Simulation summary

Crystal; Space group; System; experiment; Method; Remark; Calculated Eg (direct) [eV]
Sn₂Zr₃Se₈ (110) surface; C2/m; 13.3 Å thick; -; HSE06; -; 1.332
Tl₂GeF₆; Fm3̄m; -; -; HSEsol; -; 5.910
SbAt₃; R3̄; two-dimensional crystal, 3 monolayers; -; HSE03; -; 1.849
scheelite SrWO4; I41/a; -; -; PBEsol; -; 4.439
Sr₄SbTe₂Cl (100) surface; I4/mmm; 9.8 Å thick; -; PBEsol+D3(BJ); -; 1.374
AlB2N3; P63/mcm; -; -; rVV10; -; 2.929
Mg₃N₂ (112̄0) surface; R3̄c; 5.4 Å thick; bulk Mg3N2 (Ia-3): band gap 2.8 eV; LDA; -; 0.351
MgPbSnSe₃; P3m1; -; -; LDA; -; 0.262
BaPdO₃ (010) surface; C2/m; 11.3 Å thick; -; r2SCAN; -; 1.455
Ga₃Al₂As₄Sb; Cm; -; -; HSE12s; -; 1.597
AgCl (112̄0) surface; R3m; 4.2 Å thick; bulk AgCl (Fm-3m): smallest direct gap 5.1 eV (roughly, at an unstated temperature, from the absorption edge); HSE06; -; 3.398
SnPo; F-43m; (110) surface, 12.7 Å film; -; mTASK; -; 1.144
Mg₃V₂O₈ (0001) surface; R3̄m; 9.1 Å thick; bulk Mg3V2O8 (Cmce): optical gap 3.85 eV (fundamental absorption boundary, optical absorption); HSEsol; -; 2.964
HfTeHI; R3m; two-dimensional crystal, 2 monolayers; -; rVV10; -; 0.947
PbSn₂Se₂Te (112̄0) surface; P3m1; 8.6 Å thick; -; r2SCAN+rVV10; -; 1.230
ZrSnSe₄; P2/c; two-dimensional crystal, layer count 1; -; vdW-DF2; -; 0.518
CsNaMgO₂ (110) surface; C2/c; 10.0 Å thick; -; PBEsol; -; 1.500
Ti2TeSe6; C2/m; sheet, 3 layers; -; HSE12; -; 0.838
Rb2TeO2F4; C2/m; (110) surface, 5.2 Å film; -; HSE06; -; 5.286
BeGeN2; I-42d; (110) surface, 8.9 Å film; bulk BeGeN2 (Pmc21): band gap 4.9 eV (powder, diffuse reflectance); LDA; -; 2.107
ThTlTe₂Br (010) surface; P2₁/m; 6.7 Å thick; -; r2SCAN; -; 1.462
Y₂SSe₂ (010) surface; Immm; 11.2 Å thick; -; GLLB-SC; -; 2.984
Cu₂CdGeSeTe₃ (010) surface; Cm; 12.8 Å thick; -; r2SCAN; -; 0.581
BaAg₂Te₂ (010) surface; Pnma; 4.6 Å thick; -; PBEsol; -; 1.514
K₂Sn₃Te₅ (100) surface; C2/m; 20.4 Å thick; -; r2SCAN; doubtful; 0.462
Na₂TiTeO₆ (112̄0) surface; R3̄; 10.8 Å thick; -; r2SCAN; -; 2.509
InGa₄PAs₄ (112̄0) surface; R3m; 8.1 Å thick; -; LDA; -; 1.175
MgGeN2; P21/c; (010) surface, 9.8 Å film; MgGeN2 (Pna21): band gap 4.28 eV (film, optical transmittance); HSE06; -; 3.487
RbTlS (110) surface; C2/m; 8.4 Å thick; -; GW (G0W0@r2SCAN); -; 3.067
Na₅InO₄ (010) surface; Pmmn; 3.8 Å thick; -; HISS; -; 2.623
CdHgZn₂Te₄; Cm; -; -; HSE12; -; 1.547
Ti₃AsSe₃ (0001) surface; P6₃/m; 3.5 Å thick; -; HSE06; -; 0.959